{"compound": "trigonal selenium", "method": "GGA-PBE", "remark": "without LO-TO splitting", "highest-frequency Γ mode without LO–TO splitting [cm⁻¹]": 226, "experiment": "highest zone-centre phonon = 237 cm⁻¹ (trigonal, A1 Raman)"}
{"compound": "B20 CoGe", "space_group": "P213", "system": "at 6 GPa", "method": "PET-MAD-S 1.6 (machine-learned potential)", "remark": "without LO-TO splitting", "highest-frequency Γ mode without LO–TO splitting [cm⁻¹]": 313}
{"compound": "NaCl-type cesium chloride", "method": "DFT-LDA", "remark": "without LO-TO splitting", "highest-frequency Γ mode without LO–TO splitting [cm⁻¹]": 121, "experiment": "CsCl (Pm-3m): highest zone-centre phonon = 101 cm⁻¹ (film, far-infrared transmission)"}
{"compound": "ZnCs4PAs", "space_group": "R3m, #160", "method": "MACE-MPA-0 (machine-learned potential)", "remark": "without LO-TO splitting", "highest-frequency Γ mode without LO–TO splitting [cm⁻¹]": 381}
{"compound": "WNbS4", "space_group": "P-6m2, #187", "system": "+3% (0001) biaxial strain", "method": "GFN1-xTB (tight binding)", "remark": "without LO-TO splitting", "highest-frequency Γ mode without LO–TO splitting [cm⁻¹]": 413}
{"compound": "Na2CoHfO4", "space_group": "C2/m", "method": "PET-OMat-S (machine-learned potential)", "remark": "without LO-TO splitting", "highest-frequency Γ mode without LO–TO splitting [cm⁻¹]": 591}
{"compound": "cubic aluminum antimonide", "method": "RPBE+D4", "remark": "without LO-TO splitting", "highest-frequency Γ mode without LO–TO splitting [cm⁻¹]": 324, "experiment": "highest zone-centre phonon = 319 cm⁻¹ (infrared reststrahlen reflectivity)"}
{"compound": "LiBaAs", "space_group": "P-6m2", "system": "-2.4% biaxial strain in the (0001) plane", "method": "RPBE", "remark": "without LO-TO splitting", "highest-frequency Γ mode without LO–TO splitting [cm⁻¹]": 366}
{"compound": "SnZrBa2O6", "space_group": "P4/mmm, #123", "system": "+0.5% (001) biaxial strain", "method": "rigid-ion Morse (force field)", "remark": "without LO-TO splitting", "highest-frequency Γ mode without LO–TO splitting [cm⁻¹]": 818}
{"compound": "GaCoCu2", "space_group": "Fm-3m, #225", "method": "GGA-PBEsol", "remark": "without LO-TO splitting", "highest-frequency Γ mode without LO–TO splitting [cm⁻¹]": 246}
{"compound": "B1 magnesium sulphide", "system": "+3% (001) biaxial strain", "method": "PBE+D3", "remark": "without LO-TO splitting", "highest-frequency Γ mode without LO–TO splitting [cm⁻¹]": 283, "experiment": "unstrained MgS (Fm-3m): highest zone-centre phonon = 240 cm⁻¹ (infrared spectroscopy)"}
{"compound": "Ta3SbSe16I2", "space_group": "F222, #22", "method": "PET-OMat-S (machine-learned potential)", "remark": "without LO-TO splitting", "highest-frequency Γ mode without LO–TO splitting [cm⁻¹]": 268}
{"compound": "Al2CO (aluminum monoxycarbide)", "space_group": "P-6m2, #187", "method": "SevenNet-0 (machine-learned potential)", "remark": "without LO-TO splitting", "highest-frequency Γ mode without LO–TO splitting [cm⁻¹]": 756}
{"compound": "GeSi3", "space_group": "Pmn21", "system": "+1.5% biaxial strain in the (001) plane, other dimensions held", "method": "GGA-PBEsol", "remark": "without LO-TO splitting", "highest-frequency Γ mode without LO–TO splitting [cm⁻¹]": 476, "experiment": "Si0.75Ge0.25 (diamond-type random alloy, Fd-3m): highest zone-centre phonon = 502 cm⁻¹ (film, 300 K, Raman scattering)"}
{"compound": "TiB2 (titanium diboride)", "space_group": "P6/mmm, #191", "system": "fixed HfB2 cell", "method": "PET-OMat-S (machine-learned potential)", "remark": "without LO-TO splitting", "highest-frequency Γ mode without LO–TO splitting [cm⁻¹]": 756}
{"compound": "half-Heusler BiPtLu", "method": "RPBE", "remark": "without LO-TO splitting", "highest-frequency Γ mode without LO–TO splitting [cm⁻¹]": 116}
{"compound": "CdMgTe2", "space_group": "I-42d, #122", "method": "GGA-PBEsol", "remark": "without LO-TO splitting", "highest-frequency Γ mode without LO–TO splitting [cm⁻¹]": 256}
{"compound": "C15 lanthanum dialuminide", "method": "PET-OMAD-S (machine-learned potential)", "remark": "without LO-TO splitting", "highest-frequency Γ mode without LO–TO splitting [cm⁻¹]": 306}
{"compound": "Cr3Si", "space_group": "Pm-3n", "method": "GGA-PBEsol", "remark": "without LO-TO splitting", "highest-frequency Γ mode without LO–TO splitting [cm⁻¹]": 426}
{"compound": "Zr2LaNaO6", "space_group": "Cm, #8", "method": "GGA-PBE", "remark": "without LO-TO splitting", "highest-frequency Γ mode without LO–TO splitting [cm⁻¹]": 738}
{"compound": "ZrS2", "space_group": "P21/c", "method": "PET-OMat-S (machine-learned potential)", "remark": "without LO-TO splitting", "highest-frequency Γ mode without LO–TO splitting [cm⁻¹]": 381, "experiment": "ZrS2 (P-3m1): highest zone-centre phonon = 335 cm⁻¹ (Raman at room temperature)"}
{"compound": "FePd (iron palladium)", "space_group": "Pm-3m, #221", "method": "PET-OMat-S (machine-learned potential)", "remark": "not the ground state; without LO-TO splitting", "highest-frequency Γ mode without LO–TO splitting [cm⁻¹]": 179}
{"compound": "1T-tin(IV) sulfide", "method": "PBE+D3(BJ)", "remark": "without LO-TO splitting", "highest-frequency Γ mode without LO–TO splitting [cm⁻¹]": 331, "experiment": "highest zone-centre phonon = 339 cm⁻¹ (single crystal, room-temperature far-infrared reflectivity)"}
{"compound": "PbHf2Si", "space_group": "Pmn21, #31", "method": "PET-OMat-S (machine-learned potential)", "remark": "without LO-TO splitting", "highest-frequency Γ mode without LO–TO splitting [cm⁻¹]": 350}